{"compound": "CsRbBa2I6", "space_group": "P4/mmm", "system": "at 2 GPa", "method": "DFT-PBEsol", "volume [Å³/atom]": 52.2}
{"compound": "SnCSi6", "space_group": "P-42m", "system": "+1.5% uniaxial strain along [001]", "method": "RPBE", "volume [Å³/atom]": 19.5}
{"compound": "ordered Si0.25Ge1.75Mo", "space_group": "No. 6", "system": "biaxial ε_∥ = +1.5%, (001) plane", "method": "DFT (r2SCAN)", "volume [Å³/atom]": 15.9}
{"compound": "Mo1 S9 W2", "space_group": "No. 65", "method": "DFT (r2SCAN)", "volume [Å³/atom]": 27.6}
{"compound": "Co3S4", "space_group": "Fd-3m", "system": "+1.5% biaxial strain in the (001) plane", "measured": "unstrained Co3S4 (Fd-3m): volume = 14.91 Å³/atom (diffraction)", "method": "DFT-PBEsol", "volume [Å³/atom]": 13.9}
{"compound": "Hf1 N1 Ti1", "space_group": "No. 31", "system": "uniaxially strained by -0.8% along [010]", "method": "DFT-PBE", "volume [Å³/atom]": 14.0}
{"compound": "Al2 C4 Ti3 V3", "space_group": "No. 156", "method": "DFT-PBE", "volume [Å³/atom]": 11.8}
{"compound": "NaZn2Ge2", "space_group": "I4/mmm", "method": "MACE-MPA-0 (machine-learned potential)", "volume [Å³/atom]": 19.9}
{"compound": "Mg2AuAg", "space_group": "Fm-3m", "system": "+1.5% biaxial strain in the (111) plane", "method": "EAM (force field)", "volume [Å³/atom]": 19.8}
{"compound": "Fe5Pt3Ni2", "space_group": "P4/mmm", "system": "-4.5% biaxial strain in the (100) plane", "method": "DFT-PBEsol", "volume [Å³/atom]": 11.8}
{"compound": "Mo1 Se4 Sn1", "space_group": "No. 187", "method": "PBE+D3(BJ)", "volume [Å³/atom]": 22.2}
{"compound": "Ga2 In1 N3", "space_group": "No. 119", "system": "uniaxially strained by +2% along [001]", "method": "PBE+D3(BJ)", "volume [Å³/atom]": 13.1}
{"compound": "Al2Te3", "space_group": "R3", "method": "DFT-PBEsol", "volume [Å³/atom]": 31.0}
{"compound": "ordered ZnS0.8Te0.2", "space_group": "No. 119", "system": "biaxial ε_∥ = -1.5%, (001) plane", "method": "Stillinger-Weber (force field)", "volume [Å³/atom]": 21.5}
{"compound": "N8 Si3 Zr3", "space_group": "No. 146", "method": "DFT (r2SCAN)", "volume [Å³/atom]": 11.8}
{"compound": "NiAs-type chromium antimonide", "system": "under 10 GPa pressure", "measured": "CrSb (P63/mmc) at ambient pressure: volume = 19.88 Å³/atom (diffraction)", "method": "DFT (LDA)", "volume [Å³/atom]": 17.1}
{"compound": "As1 B2 Sb1", "space_group": "No. 115", "method": "DFT-PBEsol", "volume [Å³/atom]": 15.7}
{"compound": "Mo1 N2 Nb1", "space_group": "No. 156", "system": "under 4 GPa pressure", "method": "PET-MAD-S 1.6 (machine-learned potential)", "volume [Å³/atom]": 12.3}
{"compound": "CsMgF3", "space_group": "Pm-3m", "system": "+0.8% biaxial strain in the (001) plane", "method": "DFT-PBE", "volume [Å³/atom]": 15.7}
{"compound": "Cr1 Cs4 O5 Sb1", "space_group": "No. 8", "method": "PBE+U", "volume [Å³/atom]": 29.2}
{"compound": "Ag1 Li2 Sb1", "space_group": "No. 63", "measured": "Ag1 Li2 Sb1 (F-43m): volume = 17.83 Å³/atom (diffraction)", "method": "DFT-PBE", "volume [Å³/atom]": 20.7}
{"compound": "Pb5Ge2Si5", "space_group": "P3m1", "method": "DFT-PBE", "volume [Å³/atom]": 28.4}
{"compound": "Ba4 Bi1 Sb1", "space_group": "No. 65", "method": "MACE-MPA-0 (machine-learned potential)", "volume [Å³/atom]": 44.6}
{"compound": "ordered PdGe0.5Si0.5", "space_group": "No. 21", "method": "DFT-PBEsol", "volume [Å³/atom]": 15.1}
{"compound": "Mo1 N3 Ta1 W1", "space_group": "No. 146", "method": "rev-vdW-DF2", "volume [Å³/atom]": 10.4}
{"compound": "antiferrodistortive strontium titanate", "measured": "volume = 11.84 Å³/atom (diffraction)", "method": "PET-MAD-S 1.6+D3(BJ) (machine-learned potential)", "volume [Å³/atom]": 11.8}
{"compound": "Co4 Hf4 Si7", "space_group": "No. 139", "method": "DFT-PBE", "volume [Å³/atom]": 13.9}
{"compound": "C3 Hf1 N3 Ti5", "space_group": "No. 8", "system": "biaxial ε_∥ = +3.6%, (100) plane", "method": "GFN1-xTB (tight binding)", "volume [Å³/atom]": 10.3}
{"compound": "Ba3 O9 Sn1 Ti2", "space_group": "No. 123", "system": "under 8 GPa pressure", "method": "MACE-MPA-0 (machine-learned potential)", "volume [Å³/atom]": 13.0}
{"compound": "Au2Bi", "space_group": "P63/mmc", "system": "at 1.5 GPa", "measured": "Au2Bi (Fd-3m) at ambient pressure: volume = 20.87 Å³/atom (diffraction)", "method": "SevenNet-0 (machine-learned potential)", "volume [Å³/atom]": 22.1}
{"compound": "Fe1 Mn1 Ni1 Pt1", "space_group": "No. 47", "method": "MACE-MPA-0 (machine-learned potential)", "volume [Å³/atom]": 13.1}
{"compound": "ordered CsBa1.5Sr1.5", "space_group": "No. 160", "system": "uniaxially strained by +2% along [0001]", "method": "PET-OMat-S (machine-learned potential)", "volume [Å³/atom]": 68.1}